DFT results

Q: What does PET-OMat-S (machine-learned potential) give for ZrHfN2 in P4/mmm (on the lattice of ZrTiN2)?
A: The bulk modulus K is 353 GPa.

Q: What does PET-MAD-S 1.6 (machine-learned potential) give for α-Al2S3 in P61 (+2% biaxial strain in the (0001) plane)?
A: The cell volume per atom is 21.9 Å³/atom.

Task: estimate the GGA-PBEsol result for In4P2AsSb in P-4m2 (at 8 GPa).
Answer: a-axis lattice constant 4.158 angstrom, lattice constant c 11.71 angstrom, ρ_calc 5.887 g/cm^3, average nearest-neighbor distance 2.514 angstrom, shortest bond length from Sb to its first coordination sphere 2.673 angstrom and distance from Sb to its farthest first-shell neighbor 2.673 angstrom

Task: estimate the PW91 result for Li3SrGaTe4 in P-43m, #215 (remark: without LO-TO splitting).
Answer: highest Γ-point phonon frequency 358 1/cm

Task: estimate the WC result for Cd2SSe in P-4m2 (-3.6% biaxial strain in the (001) plane).
Answer: calculated lowest direct band-gap energy E_dir 0.484 eV

Q: What does GGA-PBEsol give for MgLa2O4 in I4/mmm (remark: doubtful: it includes the strain energy of another functional's geometry)?
A: The formation energy from the elements is -3.29 eV per atom.

Experimentally, CdF2 (Fm-3m) has a static permittivity of 8 (cubic fluorite, radio-frequency impedance).
Task: estimate the GGA-PBEsol result for fluorite CdF2 in Fm-3m, #225.
Answer: static dielectric constant ε0 8.1

Task: estimate the GGA-PBE result for Ge3Si3N8 in Pm, #6 (-1.6% isotropic strain within the (001) plane).
Answer: ΔE vs. the undeformed cell 7.500 meV per atom and average in-plane stress (σxx + σyy)/2 (tensile > 0) -6.409 GPa